First-principles data

Q: What does PBE+D3(BJ) give for ZrHfI4Cl4 (P2, #3)?
A: The lowest optical phonon at the zone centre (negative if imaginary) is 24.96 cm⁻¹ and the mean electronic relative permittivity is 4.281.

Task: estimate the optB88-vdW result for PbLi2NAs (P4/mmm, #123) (biaxially strained by -1% in the (001) plane).
Answer: lowest optical phonon at the zone centre (negative if imaginary) -63.21 cm⁻¹

Q: What does PBEsol give for SrFCl (P4/nmm, #129) (lattice parameters set to BaFCl values)?
A: The lowest optical phonon at the zone centre (negative if imaginary) is 57.45 cm⁻¹, the mean electronic relative permittivity is 2.786, the long-wavelength refractive index (mean over directions) is 1.669 and the birefringence (extraordinary less ordinary index) is -0.018.
As measured, unstrained SrFCl (tetragonal, P4/nmm) has a refractive index of 1.651 (at 589 nm, in the basal plane). As measured, unstrained SrFCl (P4/nmm) has an electronic permittivity of 2.645 (along c).

Q: What does PBEsol give for TeSnO4 (Cmmm, #65)?
A: The lowest optical phonon at the zone centre (negative if imaginary) is -54.14 cm⁻¹.

Task: estimate the PET-OMat-S (machine-learned potential) result for Pd2Si (P-62m) (at 5 GPa).
Answer: lowest optical phonon at the zone centre (negative if imaginary) 27.93 cm⁻¹

Q: What does PBE+D3(BJ) give for ScSbSe2Te (R3m, #160)?
A: The lowest optical phonon at the zone centre (negative if imaginary) is 61.36 cm⁻¹.

Q: What does r²SCAN give for Ta2NbN3 (R32) (+1.6% biaxial strain in the (10-10) plane)?
A: The lowest optical phonon at the zone centre (negative if imaginary) is 210.0 cm⁻¹.

Task: estimate the PBEsol result for Al2PAs (R3m, #160) (biaxially strained by +3% in the (0001) plane).
Answer: lowest optical phonon at the zone centre (negative if imaginary) 87.87 cm⁻¹ and mean electronic relative permittivity 9.132

Task: estimate the Stillinger-Weber (force field) result for HgCdSSe (P3m1, #156).
Answer: lowest optical phonon at the zone centre (negative if imaginary) 38.79 cm⁻¹

Task: estimate the PBEsol result for CuAuI2 (R3m, #160).
Answer: lowest optical phonon at the zone centre (negative if imaginary) 19.17 cm⁻¹

Q: What does PET-OMat-S (machine-learned potential) give for Al6N5Sb (P3m1, #156)?
A: The lowest optical phonon at the zone centre (negative if imaginary) is 23.65 cm⁻¹.

Task: estimate the PBE result for MoHfN2 (P-6m2, #187).
Answer: lowest optical phonon at the zone centre (negative if imaginary) 84.31 cm⁻¹

Task: estimate the LDA result for In2S2Se (P-3m1, #164).
Answer: lowest optical phonon at the zone centre (negative if imaginary) -118.5 cm⁻¹

Q: What does PET-OMat-S (machine-learned potential) give for TiMoN2 (P3m1)?
A: The lowest optical phonon at the zone centre (negative if imaginary) is 121.7 cm⁻¹.

Q: What does MACE-MPA-0+D3(BJ) (machine-learned potential) give for BiSb5Se6 (P3m1, #156)?
A: The lowest optical phonon at the zone centre (negative if imaginary) is 22.43 cm⁻¹.

Task: estimate the r²SCAN result for pyrite-type platinum diantimonide.
Answer: lowest optical phonon at the zone centre (negative if imaginary) 79.43 cm⁻¹

Q: What does PBEsol give for Ge3Hf3N8 (R-3m, #166)?
A: The lowest optical phonon at the zone centre (negative if imaginary) is 28.80 cm⁻¹.

Task: estimate the RPBE result for a two-dimensional structure of gallium(II) sulfide (-1.2% in-plane biaxial strain).
Answer: lowest optical phonon at the zone centre (negative if imaginary) 68.53 cm⁻¹

Q: What does SevenNet-l3i5 (machine-learned potential) give for HfTa3O8 (Pmmm)?
A: The lowest optical phonon at the zone centre (negative if imaginary) is 43.00 cm⁻¹.

Q: What does LDA give for SnHfO4 (Cmmm, #65) (-0.5% axial strain in the [010] direction)?
A: The lowest optical phonon at the zone centre (negative if imaginary) is 93.19 cm⁻¹.

Task: estimate the PBE result for fluorite-type Al2Cu (Fm-3m).
Answer: lowest optical phonon at the zone centre (negative if imaginary) 255.1 cm⁻¹

Task: estimate the MACE-MPA-0 (machine-learned potential) result for W2Ta2CN (P2/m, #10).
Answer: lowest optical phonon at the zone centre (negative if imaginary) 73.75 cm⁻¹

Task: estimate the PBE+rVV10L result for Zn2NCl (P3m1, #156).
Answer: lowest optical phonon at the zone centre (negative if imaginary) 72.10 cm⁻¹

Task: estimate the PBEsol result for InSc3N4 (P-6m2).
Answer: lowest optical phonon at the zone centre (negative if imaginary) 128.2 cm⁻¹